{"compound": "Cu-Au-Al compound Cu5Au4Al", "space_group": "P-1", "system": "(101) surface plane", "method": "DFT-r2SCAN", "surface energy σ [J/m2]": 1.24}
{"compound": "Cs-Au-In compound CsAu2In2", "space_group": "I4/mmm", "method": "DFT-r2SCAN", "incompressibility [GPa]": 40}
{"compound": "Zr6C3O2 (001)", "space_group": "C2/m", "method": "DFT-r2SCAN", "surface energy σ [J/m2]": 1.63}
{"compound": "iron(II) titanate (FeTiO3)", "space_group": "P-1", "method": "DFT-HSE06", "remark": "with a line 93% as strong at 528 cm⁻¹", "position of the strongest IR peak (HSE06) [1/cm]": 277}
{"compound": "calcium bismuth nitride Ca9Bi3N2", "space_group": "P-3m1", "system": "(11-20) surface plane", "method": "DFT-r2SCAN", "work function [eV]": 2.83}
{"compound": "magnesium cadmium tin arsenide MgCdSn2As4", "space_group": "I-4", "method": "DFT-r2SCAN", "a-axis lattice thermal conductivity at 300 K (r2SCAN, phonon BTE) [W/m·K]": 8.49, "κL along b at 300 K (r2SCAN, phonon BTE) [W/m·K]": 8.49, "lattice contribution to the c-axis thermal conductivity at 300 K from Boltzmann transport theory at the r2SCAN level [W/m·K]": 8.23, "phonon MFP at 50% of cumulative κL at 300 K from the Boltzmann transport equation with r2SCAN [nm]": 250.1, "directionally averaged lattice thermal conductivity κl at 300 K for a monoisotopic composition (Peierls–Boltzmann equation, r2SCAN) [W/m·K]": 8.54, "fractional four-phonon contribution to the inverse lifetime of heat-carrying phonons at 300 K from Boltzmann transport theory at the r2SCAN level [%]": 13.3}
{"compound": "indium gallium aluminum oxide InGa2AlO6", "space_group": "C2/c", "method": "an optimally tuned hybrid with spin-orbit coupling", "calculated VBM–CBM gap [eV]": 4.88}
{"compound": "strontium calcium oxide Sr3CaO4", "space_group": "Pm-3m", "method": "r2SCAN, harmonic", "frequency of the lowest-lying optic mode at the Brillouin-zone centre (r²SCAN, imaginary taken as negative) [1/cm]": 87, "largest vibrational wavenumber at the Brillouin-zone centre (r2SCAN, LO shift omitted) [1/cm]": 348, "lowest r2SCAN phonon frequency at zone-boundary points q = G/2 (negative if imaginary) [1/cm]": 93, "largest imaginary phonon frequency (r2SCAN, given as negative, 0 if none) [1/cm]": 0, "maximum phonon frequency (r2SCAN) [1/cm]": 494, "⟨ωph⟩ (r2SCAN) [1/cm]": 231}
{"compound": "defect chalcopyrite cadmium gallium telluride", "method": "DFT-r2SCAN", "a-axis lattice thermal conductivity at 300 K (r2SCAN, phonon BTE) [W/m·K]": 3.37, "κL along b at 300 K (r2SCAN, phonon BTE) [W/m·K]": 3.37, "lattice contribution to the c-axis thermal conductivity at 300 K from Boltzmann transport theory at the r2SCAN level [W/m·K]": 4.01, "phonon MFP at 50% of cumulative κL at 300 K from the Boltzmann transport equation with r2SCAN [nm]": 91.0, "directionally averaged lattice thermal conductivity κl at 300 K for a monoisotopic composition (Peierls–Boltzmann equation, r2SCAN) [W/m·K]": 3.64, "fractional four-phonon contribution to the inverse lifetime of heat-carrying phonons at 300 K from Boltzmann transport theory at the r2SCAN level [%]": 10.1}
{"compound": "barium hexagallate (BaGa12O19)", "space_group": "P63mc", "method": "DFT-r2SCAN", "shear modulus [GPa]": 87, "elastic modulus [GPa]": 226}
{"compound": "NiGeO3", "space_group": "R-3", "method": "HSE06, on the structure from r2SCAN, of the electrons alone, at long wavelengths", "n_max − n_min": 0.003, "refraction index": 2.015}
{"compound": "sodium gadolinium sulfide NaGd4S5", "space_group": "R-3m", "system": "temperature: 300", "method": "DFT-r2SCAN", "remark": "without scattering by electrons or spins; metallic, and in good metals electrons carry most of the heat; the lattice part leaves out scattering by electrons, so may be too high", "largest principal value of the r2SCAN BTE lattice thermal conductivity tensor at 300 K [W/m·K]": 9.04, "directionally averaged lattice thermal conductivity κl at 300 K for a monoisotopic composition (Peierls–Boltzmann equation, r2SCAN) [W/m·K]": 7.34, "a-axis lattice thermal conductivity at 300 K (r2SCAN, phonon BTE) [W/m·K]": 9.04, "κL along b at 300 K (r2SCAN, phonon BTE) [W/m·K]": 9.04, "lattice contribution to the c-axis thermal conductivity at 300 K from Boltzmann transport theory at the r2SCAN level [W/m·K]": 3.00}
{"compound": "Rb3Au4", "space_group": "Cmcm", "method": "DFT-PBEsol", "E_form [eV per atom]": -0.20}
{"compound": "lanarkite-type dilead molybdate", "method": "DFT-HSE06", "cell volume per atom [Å³/atom]": 18.1, "experiment": "volume = 17.19 Å³/atom (293 K, diffraction)"}
{"compound": "Ge4Se9", "space_group": "Pca21", "method": "DFT-HSE06", "calculated Eg^dir [eV]": 2.32}
{"compound": "YZnPO", "space_group": "R-3m", "method": "DFT-r2SCAN", "cell volume per atom [Å³/atom]": 16.4}
{"compound": "strontium metavanadate (SrV2O6)", "space_group": "Pbcn", "method": "DFT-HSE06", "calculated Eg^dir [eV]": 3.53}
{"compound": "silver zinc aluminum selenide AgZn2AlSe4", "space_group": "I-42m", "method": "r2SCAN+rVV10", "cell volume per atom [Å³/atom]": 23.4}
{"compound": "gallium bismuth phosphide Ga2BiP", "space_group": "I-42d", "system": "temperature: 300, grain: 20, mass of: Bi, mass: 127.6", "method": "Boltzmann equation in the hybrid HSE06, with Bi's mass set to 127.6", "remark": "k-mesh untested", "average lattice thermal conductivity at 300 K from the Boltzmann transport equation (HSE06, mass of one element changed) [W/m·K]": 15.91, "lattice thermal conductivity along the most conductive direction at 300 K from the Boltzmann transport equation (HSE06, atomic mass of one element changed) [W/m·K]": 16.97, "lowest directional κL at 300 K from the HSE06 phonon Boltzmann transport equation with one element's mass modified [W/m·K]": 13.78, "HSE06 BTE anisotropy factor of κ_lat (max/min over directions) at T = 300 K with the mass of one atomic species changed": 1.23, "mean lattice thermal conductivity κl at 300 K from HSE06 Boltzmann transport, with all elements monoisotopic and one assigned a different mass [W/m·K]": 16.24, "lattice thermal conductivity along the a axis at 300 K from the Boltzmann transport equation using HSE06, with the mass of one element altered [W/m·K]": 16.97}
{"compound": "Ba2Si5N8", "space_group": "Pmn21", "method": "an optimally tuned hybrid (PBE-based)", "tuned fraction of short-range exact exchange [%]": 24.1, "mean-square spread of the Wannier orbital chosen for optimal tuning [Å²]": 2.05}
{"compound": "potassium yttrium beryllium fluoride KYBeF6", "space_group": "P21/m", "method": "DFT-r2SCAN", "a-axis lattice thermal conductivity at 300 K (r2SCAN, phonon BTE) [W/m·K]": 1.21, "κL along b at 300 K (r2SCAN, phonon BTE) [W/m·K]": 1.51, "lattice contribution to the c-axis thermal conductivity at 300 K from Boltzmann transport theory at the r2SCAN level [W/m·K]": 1.02, "phonon MFP at 50% of cumulative κL at 300 K from the Boltzmann transport equation with r2SCAN [nm]": 1.4, "directionally averaged lattice thermal conductivity κl at 300 K for a monoisotopic composition (Peierls–Boltzmann equation, r2SCAN) [W/m·K]": 1.24, "fractional four-phonon contribution to the inverse lifetime of heat-carrying phonons at 300 K from Boltzmann transport theory at the r2SCAN level [%]": 27.9}
{"compound": "bismuth indium oxide BiInO2", "space_group": "P63/mmc", "system": "(21-30) surface plane", "method": "r2SCAN+rVV10", "work function [eV]": 3.82}
{"compound": "Ni5Os2", "space_group": "C2/c", "method": "DFT-r2SCAN", "magnetic moment [Bohr magnetons per atom]": 0.00}
{"compound": "hafnium copper silicide Hf2CuSi2", "space_group": "C2/m", "system": "(10-1) surface plane", "method": "DFT-r2SCAN", "surface energy σ [J/m2]": 2.09}